Simulation summary

Hf4N4At3Br (Fmm2) / r2SCAN+D3(BJ) / mean nearest-neighbour (NN) distance of bromine for a coordination number of 2: 2.757 angstrom
bismuth(III) phosphate (Cmcm, no. 63) / MACE-MPA-0 (machine-learned potential) / volume per atom: 14 Å^3/atom; vs experiment: BiPO4 (P21/m): volume = 13.44 Å³/atom (diffraction)
Ni3 V1 (I4/mmm, no. 139), constrained to the TaNi₃ lattice / LAK / average band velocity magnitude at EF: 2.877 10⁵ m/s / degree of spin polarisation around EF: 14.07 % / maximum local spin moment: 0.451 μB
ZrS2 (R-3m), at 1.5 GPa / vdW-DF-C09 / volume per atom: 22 Å^3/atom
F6 Fe1 Sr1 (R3̄, no. 148) / AM05 (remark: doubtful) / volume per atom: 14 Å^3/atom
Hg1 N2 (C2/m, no. 12) / DFT (PBEsol) / volume per atom: 25 Å^3/atom
calcium peroxide (Cmcm, no. 63), constrained to the SrO₂ lattice / HSE06 hybrid DFT / calculated electronic band gap: 4.2 eV
Al1 As2 Ga2 P1 (I4̄m2, no. 119) / DFT (PBEsol) / conduction-band effective mass: 0.08 m₀
Ba1 Cl6 Cs1 Ga1 (P312, no. 149) / DFT (PBEsol) / volume per atom: 36 Å^3/atom
Br6 In1 Rh1 (C2, no. 5) / N12 / conduction-band effective mass: 2.23 m₀
S2 Se4 W1 Zr2 (P3m1, no. 156) / TASK / electronic density of states near the Fermi level (within about 0.2 eV): 0.190 states/eV per atom
Ba2 Bi1 O6 Sc1 (Fm3̄m, no. 225) / rMS-RPBEl (remark: doubtful) / conduction-band effective mass: 0.54 m₀